First-principles data

Formula	measured	Method	Remark	Result
cubic NiO (100)/orthorhombic LaAsTe (001)	-	r2SCAN+rVV10	-	separation work 0.914 J/m^2; shortest interatomic distance across the interface 2.47 Å; interface dipole (ID) -0.345 eV
1L-SrFI/1L-MoSTe	-	HSE06 with r2SCAN's spin-orbit shift	-	computed bandgap of MoSTe 1.49 eV; computed bandgap of SrFI 5.42 eV
Ta₄AlC₃ MAX phase	shear modulus 132 GPa, Young's modulus 324 GPa (β, 413 MAX phase)	r²SCAN	-	shear modulus G 159 GPa; Young's modulus of elasticity 393 GPa
trigonal AgScSe₂ (101̄0)/trigonal SrMg₂As₂ (0001)	-	r2SCAN+rVV10	-	separation work 0.770 J/m^2; shortest interatomic distance across the interface 2.51 Å; interface dipole (ID) 1.54 eV
cubic LaS (100)/cubic LaSe (100)	-	r2SCAN+rVV10	-	separation work 1.64 J/m^2; shortest interatomic distance across the interface 2.91 Å; work function of LaS minus that of LaSe -0.334 eV
hexagonal Dy (0001)/cubic SnTe (100), coincidence cell 2	-	r2SCAN+rVV10	-	shortest interatomic distance across the interface 3.05 Å; interface dipole (ID) -1.20 eV
cubic ZrN (100)/hexagonal AlB₂ (101̄1)	-	r2SCAN+rVV10	-	separation work 1.88 J/m^2; shortest interatomic distance across the interface 2.08 Å; work function of ZrN minus that of AlB₂ -2.27 eV
Im-3m Ta(110) on F-43m AlSb(100), fit 2	-	r2SCAN+rVV10 with HSE06 band edges	this method failed a lab check: a barrier's change between two metals on one substrate	n-type SBH 0.854 eV; p-type SBH 0.701 eV
tetragonal Mg₂NF (101) on an orthorhombic OsAs₂ (001) substrate	-	r2SCAN+rVV10 with HSE06 band edges	-	valence-band edge of Mg₂NF above that of OsAs₂ -1.66 eV; conduction-band edge of Mg₂NF above that of OsAs₂ 0.760 eV
SnSe (010) [Cmcm] on a monoclinic Ag₂SiS₃ (001) substrate	-	r2SCAN+rVV10 with HSE06 band edges	-	valence-band edge of SnSe above that of Ag₂SiS₃ 1.30 eV; conduction-band edge of SnSe above that of Ag₂SiS₃ -0.722 eV
R-3m CaCN2(01-12) on Fm-3m LiF(100)	-	r2SCAN+rVV10	-	separation work 0.566 J/m^2; shortest interatomic distance across the interface 2.19 Å; interface dipole (ID) 0.231 eV
R-3m PdCoO2(01-12) on F-43m TiNiSn(110)	-	r2SCAN+rVV10	-	shortest interatomic distance across the interface 1.89 Å; interface dipole (ID) 0.797 eV